{"compound": "ZnAl2GeN4", "space_group": "I-42m", "method": "PET-MAD-S 1.6 (machine-learned potential)", "bulk modulus B0 [GPa]": 194}
{"compound": "Mg3RuPd2Pb3", "space_group": "P-62m", "system": "on the lattice of Mg3RuPd2Sn3", "method": "r2SCAN", "average nearest-neighbor distance ⟨dNN⟩ [angstrom]": 2.782, "average distance from the Pb site to its 4 nearest neighbors [angstrom]": 2.728}
{"compound": "BeGa2Te4", "space_group": "I-4", "method": "HSE06", "volume [Å^3/atom]": 28.7}
{"compound": "ScInSi2", "space_group": "P-3m1", "system": "on the lattice of ScAlSi2", "method": "HSE06", "mean density of states in a window of roughly ±0.2 eV centred on EF [states/eV per atom]": 0.179}
{"compound": "Hg4ZnSe4Te", "space_group": "Imm2", "method": "optPBE-vdW", "formation energy per atom [eV per atom]": -0.19}
{"compound": "Na2MnF6", "space_group": "P-31m", "system": "spins ferromagnetic", "method": "HSE06", "calculated band gap [eV]": 5.39}
{"compound": "Hf2Mn2N", "space_group": "Cmmm", "method": "r2SCAN", "polycrystalline P-wave velocity [km s⁻¹]": 4.781, "isotropic aggregate VS [km s⁻¹]": 2.949, "Debye characteristic temperature from elastic data [K]": 394.2}
{"compound": "Ru3Rh4Co", "space_group": "Amm2", "method": "MS-PBEl", "net magnetization [μ_B/atom]": 0.25}
{"compound": "CdZnS2", "space_group": "P4/mmm", "system": "on the lattice of CdZnSe2", "method": "PBEsol", "average nearest-neighbor distance ⟨dNN⟩ [angstrom]": 2.738, "average distance from the S site to its 6 nearest neighbors [angstrom]": 2.739}
{"compound": "Pb3HgS4", "space_group": "P4/mmm", "method": "PET-MAD-S 1.6 (machine-learned potential)", "second-order elastic constant C44 [GPa]": 17.46, "νH": 0.310, "polycrystalline P-wave velocity [km s⁻¹]": 3.445, "isotropic aggregate VS [km s⁻¹]": 1.808, "Debye characteristic temperature from elastic data [K]": 204.6}
{"compound": "A15 V3Pd", "system": "+1% uniaxial strain along [111]", "method": "PBEsol", "volume [Å^3/atom]": 13.4, "experiment": "unstrained V3Pd (Pm-3n): volume = 13.96 Å³/atom (diffraction)"}
{"compound": "C16H15", "space_group": "P-1", "system": "at 1 GPa", "method": "SevenNet-l3i5+D3(BJ) (machine-learned potential)", "remark": "without LO-TO splitting", "ω_max(Γ) [cm⁻¹]": 3159}
{"compound": "Cd3Zn2SSe4", "space_group": "R3m", "method": "HSE06", "calculated lowest direct bandgap [eV]": 1.659}
{"compound": "In3Al2P2Sb3", "space_group": "R3m", "system": "+2.4% uniaxial strain along [1-100]", "method": "PBEsol", "strain-induced change in total energy [meV/atom]": 3.269, "tension-positive uniaxial stress [GPa]": 1.655}
{"compound": "KAg3HfTe4", "space_group": "P-43m", "method": "r2SCAN", "remark": "without LO-TO splitting", "ω_max(Γ) [cm⁻¹]": 208}
{"compound": "LuTa3O9", "space_group": "Pnma", "method": "r2SCAN", "formation energy per atom [eV per atom]": -3.27}